Simulation summary

According to HSE06, Sc$_{2}$InN$_{3}$(010) surface [C2/c] (film thickness 14.4 Å) has a calculated E$_{gap}$ of 1.4 eV.

At the vdW-DF3-opt2 level, Sr$_{2}$AgAl [P2$_{1}$/m] shows a calculated E$_{gap}$ of 0.0 eV.

At the PBEsol level, Ce$_{2}$Ru$_{2}$Al(110) surface [Cmce] (film thickness 10.1 Å) shows a calculated E$_{gap}$ of 0.0 eV.

At the PBEsol level, ordered Sb$_{2}$Se$_{0.5}$Te$_{2.5}$(100) surface [Imm2] (film thickness 6.5 Å) shows a calculated E$_{gap}$ of 0.0 eV.

At the HSE06 level, the (110) surface of NiAl5 [P4/mmm] (5.9 Å film) shows a calculated E$_{gap}$ of 0.0 eV.

At the HSEsol level, ordered Mg$_{0.25}$Hg$_{0.75}$Te [R3m] shows a calculated E$_{gap}$ of 0.3 eV.

According to HSE06, Pd$_{4}$Au(001) surface [Immm] (film thickness 13.9 Å) has a calculated E$_{gap}$ of 0.0 eV.

At the r²SCAN level, Hf$_{3}$RhS$_{6}$(11$\bar{2}$0) surface [R$\bar{3}$] (film thickness 6.1 Å) shows a calculated E$_{gap}$ of 0.0 eV.

According to HISS+SOC, the (100) surface of Rb3Cd2Cl7 [I4/mmm] (7.8 Å film) has a calculated E$_{gap}$ of 4.6 eV.

According to r²SCAN, W$_{4}$Mo$_{4}$Cr(110) surface [Fmmm] (film thickness 8.0 Å) has a calculated E$_{gap}$ of 0.0 eV.

At the HISS level, the (100) surface of Pb2SnSe3 [Cmmm] (9.1 Å film) shows a calculated E$_{gap}$ of 0.9 eV. When Pb2SnSe3 (alloy, Fm-3m) is measured, the band gap is 0.1 eV (film, doped, 2 K, infrared Landau-level magneto-spectroscopy).

At the LDA level, the (100) surface of Pb5SSe2Te2 [Imm2] (8.8 Å film) shows a calculated E$_{gap}$ of 0.7 eV.

According to r²SCAN, YScO$_{4}$(010) surface [Cm] (film thickness 8.9 Å) has a calculated E$_{gap}$ of 3.2 eV.

At the HSE06 level, a (100) film of TaVMo (about 8 Å thick (on the ordered crystal's own axes)) shows a calculated E$_{gap}$ of 0.0 eV.

According to HSE06, Ni$_{3}$Cu$_{7}$(010) surface [C2/m] (film thickness 7.1 Å) has a calculated E$_{gap}$ of 0.0 eV.

According to LDA+U, AgZn$_{2}$GaTe$_{4}$ [Pm] has a calculated E$_{gap}$ of 0.0 eV.

According to HSE06, BaPt$_{2}$P [Fddd] has a calculated E$_{gap}$ of 0.0 eV.

According to PBEsol, CaZnGe [P$\bar{6}$2m] has a calculated E$_{gap}$ of 0.0 eV.

At the HSE06 level, TaRu$_{3}$Si$_{2}$ [P4/mmm] shows a calculated E$_{gap}$ of 0.0 eV.

According to PBEsol, Fe$_{2}$Ni$_{5}$ [C2/c] has a calculated E$_{gap}$ of 0.0 eV.

At the HSE06 level, ordered Ga$_{0.75}$Al$_{0.25}$P$_{0.5}$As$_{0.5}$ [Pm] shows a calculated E$_{gap}$ of 1.8 eV.

At the HSEsol level, KRuPb$_{2}$O$_{6}$ [P2$_{1}$/c] shows a calculated E$_{gap}$ of 0.0 eV.

At the TM level, Ta₄TiWMo₁₀ [Cmmm] shows a calculated E$_{gap}$ of 0.0 eV.

According to HSE12s, Ag$_{3}$Cu$_{7}$(110) surface [P4/mmm] (film thickness 4.0 Å) has a calculated E$_{gap}$ of 0.0 eV.